Calculated properties

TaVNbCN2 (space group Amm2), 1 + 1 superlattice by rSCAN => DOS within ~0.4 eV of EF 0.287 states/eV per atom
MnFeNi2Ge2 (space group P-3m1, #164), (1+1) SL by r2SCAN => DOS within ~0.4 eV of EF 0.552 states/eV per atom, near-EF spin polarization -40.22 %, largest on-site spin moment 3.640 Bohr magnetons
TaMoS4 (space group P-6m2, #187) by LDA (remark: doubtful) => DOS within ~0.4 eV of EF 0.332 states/eV per atom
ZrPtSi2 (space group Pmn2_1, #31) by PBE => DOS within ~0.4 eV of EF 0.337 states/eV per atom
CaZrIr4 (space group F-43m), 1 + 1 superlattice by PBEsol => DOS within ~0.4 eV of EF 0.683 states/eV per atom
θ-tantalum nitride by LDA => DOS within ~0.4 eV of EF 0.063 states/eV per atom
MnFeCo2 (space group Immm, #71) by WC => DOS within ~0.4 eV of EF 1.165 states/eV per atom, near-EF spin polarization -7.39 %, largest on-site spin moment 2.569 Bohr magnetons
TiCo2Al (space group P4/mmm, #123) by PBE => DOS within ~0.4 eV of EF 0.577 states/eV per atom, near-EF spin polarization 36.03 %, largest on-site spin moment 0.635 Bohr magnetons [experiment: TiCo2Al (Fm-3m): ordered moment = 0.35 μB (for Co)]
WB4 (tungsten tetraboride) (space group Immm, #71) by WC => DOS within ~0.4 eV of EF 0.103 states/eV per atom
CoPd (space group P-6m2) by PBEsol => DOS within ~0.4 eV of EF 1.146 states/eV per atom, near-EF spin polarization -72.48 %, largest on-site spin moment 1.998 Bohr magnetons [experiment: CoPd (alloy, Fm-3m): ordered moment = 2 μB (for Co, neutron diffuse scattering)]
Zr4C2SeS (space group P-6m2, #187), (1+1) SL by LDA => DOS within ~0.4 eV of EF 0.246 states/eV per atom
Ti2CoCu (space group P4/nmm) by PBEsol => DOS within ~0.4 eV of EF 0.980 states/eV per atom, near-EF spin polarization -25.40 %, largest on-site spin moment 1.252 Bohr magnetons
Sc2TaNbRu2Fe2 (space group P4mm, #99), (1+1) SL by PBE => DOS within ~0.4 eV of EF 0.461 states/eV per atom, near-EF spin polarization 18.65 %, largest on-site spin moment 0.322 Bohr magnetons
Ti2CuRuNi2Al2 (space group P4mm, #99), (1+1) SL by WC => DOS within ~0.4 eV of EF 0.610 states/eV per atom, near-EF spin polarization 6.04 %, largest on-site spin moment 0.264 Bohr magnetons
Sn2Ge2S3Se4Te (space group P3m1, #156), (2+2) SL by r2SCAN+D3(BJ) => DOS within ~0.4 eV of EF 0.182 states/eV per atom
LiCdB2 (space group P-6m2), 1 + 1 superlattice by r2SCAN => DOS within ~0.4 eV of EF 0.220 states/eV per atom